- NbTaNa2O6 [R3, no. 146], +3% biaxial strain in the (0001) plane: HSE06@PBE theoretical minimum direct band gap 4.439 eV
- InAuS3 [Cc], -1.5% biaxial strain in the (001) plane: DFT (PBEsol) length of lattice vector a 5.793 Å, cell parameter along the b axis 12.43 Å, unit-cell parameter c 6.465 Å, theoretical density 6.008 g cm⁻³, mean distance to the closest neighbouring atom 2.397 Å, shortest S–neighbor distance in the first coordination shell 2.345 Å
- ZrTi2N3 [P-3m1]: TPSS theoretical energy gap 0.0 eV
- ZrTiV2O8 [C222], -0.5% uniaxial strain along [100]: PET-OMat-S (machine-learned potential) E_strained − E_unstrained 0.129 meV/atom, uniaxial stress (tension positive) -0.673 GPa
- ScCu2AlO4 [C2/m]: DFT-LDA ΔEf -2.4 eV/atom
- AlGa2InSb4 [Cm, no. 8]: DFT (PBEsol) frequency of the lowest Γ-point optical mode (negative values denote imaginary frequencies) 31.54 cm^-1
- MnMg3O4 [C2/m, no. 12], +0.75% uniaxial strain along [001]: rigid-ion Morse (force field) E_strained − E_unstrained 0.401 meV/atom, uniaxial stress (tension positive) 1.733 GPa
- L12 Au3Pd [Pm-3m, no. 221]: LDA (VWN) (remark: doubtful) D(E) averaged from about 0.2 eV below to about 0.2 eV above EF 0.344 states/eV per atom
- Pb2SSe [Amm2]: DFT-LDA hole eff. mass (directional harmonic avg.) 0.159 m_0
- olivine-type CdLiPO4: DFT (PBEsol) me* 0.45 m_0
- delafossite cuprous aluminate [R-3m, no. 166]: DFT (PBEsol) (remark: without LO-TO splitting) highest optical phonon frequency at Γ 753 cm^-1 [measured: highest zone-centre phonon = 767 cm⁻¹ (delafossite, powder, Raman spectroscopy)]
- HgPbS2 [R-3m, no. 166], at 1 GPa: HSE06 hybrid DFT theoretical minimum direct band gap 1.428 eV
- GeSb2Se2Te2, sheet, +3.6% biaxial strain in its plane: r2SCAN meta-GGA (remark: doubtful) ionization potential (IP) 4.6 eV
- Nb4AlC3 [P63/mmc]: DFT (PBE) ΔEf -0.6 eV/atom
- ordered GaSe0.25S0.75, free-standing 2D crystal, +0.8% uniaxial strain in its plane, at right angles to a shortest lattice vector: DFT (PBEsol) (remark: doubtful) hole eff. mass (directional harmonic avg.) 2.762 m_0
- Sr2HfTiO6 [P4/mmm], +2% uniaxial strain along [100], other dimensions held: SevenNet-0 (machine-learned potential) E_strained − E_unstrained 4.673 meV/atom, uniaxial stress (tension positive) 5.576 GPa